Calculations on PtCoO<sub>2</sub> delafossite with PBEsol yield an a of 2.809 Å, a c-axis lattice parameter of 17.72 Å, a mass per unit volume of 11.77 g/cc and an average distance from each atom to its closest neighbor of 1.912 Å. In experiments on it, a = 2.82, c = 17.8 Å (delafossite).
With PBEsol, we obtain for Ba1 Ca1 Hf2 O6 (I-42m) (external pressure of 4.5 GPa) an a of 5.650 Å, a c-axis lattice parameter of 8.251 Å, a mass per unit volume of 7.948 g/cc, an average distance from each atom to its closest neighbor of 2.163 Å, a minimum first-shell distance around Hf of 2.063 Å and a longest Hf bond length in the first coordination shell of 2.064 Å.
With PBEsol, we obtain for La1 Sm1 (P4/mmm) an a of 3.622 Å, a c-axis lattice parameter of 5.066 Å, a mass per unit volume of 7.227 g/cc and an average distance from each atom to its closest neighbor of 3.602 Å.
Calculations on Mo5B2Si (I4/mcm) with PBEsol yield an a of 6.001 Å, a c-axis lattice parameter of 11.03 Å, a mass per unit volume of 8.854 g/cc and an average distance from each atom to its closest neighbor of 2.291 Å. In the lab, it shows a = 5.998, c = 11.027 Å (tetragonal) and a density of 8.8 g/cm³ (T2, tetragonal D8).
Calculations on Hf1 N3 Nb1 Ta1 (Imm2) (external pressure of 16 GPa) with PBEsol yield an a of 3.061 Å, a b-axis lattice constant of 4.339 Å, a c-axis lattice parameter of 9.318 Å, a mass per unit volume of 13.27 g/cc, an average distance from each atom to its closest neighbor of 2.155 Å and a minimum first-shell distance around Hf of 2.144 Å.
With PBEsol, we obtain for Al2 As3 Ga1 (Imm2) an a of 4.015 Å, a b-axis lattice constant of 12.04 Å, a c-axis lattice parameter of 5.672 Å, a mass per unit volume of 4.220 g/cc, an average distance from each atom to its closest neighbor of 2.456 Å and a minimum first-shell distance around As of 2.455 Å.
With PBE+D3(BJ), we obtain for Sn2S3Se (P3m1) (-2.4% biaxial strain in the (0001) plane) an a of 3.619 Å, a c-axis lattice parameter of 12.00 Å, a mass per unit volume of 5.035 g/cc, an average distance from each atom to its closest neighbor of 2.587 Å, a minimum first-shell distance around S of 2.568 Å and a longest S bond length in the first coordination shell of 2.574 Å.
Calculations on cubic perovskite LaTiO<sub>3</sub> with PBE yield an a of 3.955 Å, a mass per unit volume of 6.300 g/cc and an average distance from each atom to its closest neighbor of 2.141 Å. In experiments on it, a = 3.92 Å (diffraction).
With r²SCAN, we obtain for K2NiF4-type Sr<sub>2</sub>SnO<sub>4</sub> (I4/mmm) (+2% isotropic strain within the (001) plane) an a of 4.144 Å, a c-axis lattice parameter of 12.50 Å, a mass per unit volume of 5.537 g/cc, an average distance from each atom to its closest neighbor of 2.153 Å, a minimum first-shell distance around O of 2.046 Å and a longest O bond length in the first coordination shell of 2.072 Å. Experiment gives unstrained Sr2SnO4 (K2MgF4 type, I4/mmm) a = 4.037, c = 12.53 Å.
With PBEsol, we obtain for Cr2 Hf1 N4 W1 (P3m1) (-2% isotropic strain within the (0001) plane) (remark: doubtful) an a of 2.755 Å, a c-axis lattice parameter of 22.08 Å, a mass per unit volume of 11.95 g/cc, an average distance from each atom to its closest neighbor of 2.065 Å, a minimum first-shell distance around Cr of 1.990 Å and a longest Cr bond length in the first coordination shell of 2.089 Å.
Calculations on Br1 I1 Mg1 (P3m1) (under uniaxial strain of -0.8% in the [11-20] direction) with PBE+D3(BJ) yield an a of 3.981 Å, a c-axis lattice parameter of 6.540 Å, a mass per unit volume of 4.298 g/cc, an average distance from each atom to its closest neighbor of 2.762 Å, a minimum first-shell distance around I of 2.872 Å and a longest I bond length in the first coordination shell of 2.881 Å.
Calculations on L12 Pt3Sn (Pm-3m) (at 6 GPa) with r²SCAN yield an a of 3.996 Å, a mass per unit volume of 18.32 g/cc, an average distance from each atom to its closest neighbor of 2.826 Å, a minimum first-shell distance around Pt of 2.826 Å, a longest Pt bond length in the first coordination shell of 2.826 Å and a volumetric strain of -2.480 %. As measured, Pt3Sn (ordered Cu3Au type, Pm-3m) at ambient pressure has a = 3.993 Å.
With PBE, we obtain for Ca1 Ga2 P2 (P6<sub>3</sub>/mmc) (external pressure of 2 GPa) an a of 3.833 Å, a c-axis lattice parameter of 16.36 Å, a mass per unit volume of 3.853 g/cc, an average distance from each atom to its closest neighbor of 2.520 Å, a minimum first-shell distance around P of 2.426 Å and a longest P bond length in the first coordination shell of 2.426 Å. Experimentally, Ca1 Ga2 P2 (hexagonal, P63/mmc) at ambient pressure has a = 3.824, c = 16.393 Å (single crystal, 200 K) and a density of 3.853 g/cm³ (single crystal, 200 K, X-ray density).
Calculations on Pb2AlNbO6 (P4/mmm) (+2.4% biaxial strain in the (110) plane) with PBEsol yield an a of 3.958 Å, a c-axis lattice parameter of 7.987 Å, a mass per unit volume of 8.371 g/cc, an average distance from each atom to its closest neighbor of 2.109 Å, a minimum first-shell distance around Al of 1.979 Å and a longest Al bond length in the first coordination shell of 1.984 Å.
Calculations on Al4 Cu1 Ru1 (Cmmm) (-1.5% isotropic strain within the (100) plane) with r²SCAN yield an a of 4.460 Å, a b-axis lattice constant of 8.341 Å, a c-axis lattice parameter of 4.396 Å, a mass per unit volume of 5.534 g/cc, an average distance from each atom to its closest neighbor of 2.563 Å and a minimum first-shell distance around Al of 2.547 Å.
Calculations on Ge2 Mg3 Ni1 O8 (P-3m1) with PBE+U yield an a of 6.031 Å and a c-axis lattice parameter of 4.997 Å.